Computed values

Compound, Symmetry, Case, Functional, Result, experiment
fluorite HfO2, -, -, PBE, energy relative to the Pbca structure 80.69 meV/atom, -
Mg2HgZn3Te6, P3m1, -, PET-MAD-S 1.6 (machine-learned potential), elastic constant C44 13.93 GPa, -
spinel Ni2CoS4, "Fd-3m, #227", -2.4% (001) biaxial strain, PET-OMAD-S (machine-learned potential), volume 14 Å³/atom, -
CrIn2KF10, "Pmma, #51", -, r2SCAN, net magnetic moment 0.0 μB/atom, -
GaIn2PSb2, "I-4m2, #119", "[001] axis strained by +2%, remaining dimensions unchanged", revTPSS, "energy relative to the unstrained cell 2.126 meV/atom; uniaxial stress, positive in tension 1.465 GPa", -
SnO2, "I4_1/amd, #141", constrained to the TiO2 lattice, r2SCAN, static dielectric constant 9, "unstrained SnO2 (cassiterite, P42/mnm): static permittivity = 14 (natural mineral grains)"
wurtzite GaP, "P6_3mc, #186", "[0001] axis strained by -2.4%, remaining dimensions unchanged", GW (G0W0 from PBE), calculated smallest direct gap 1.853 eV, "GaP (P63mc): band gap = 2.19 eV (nanostructure, film, 10 K, photoluminescence excitation)"
NiAs-type MgS, "P6_3/mmc, #194", -, PBE, calculated band gap 3.4 eV, -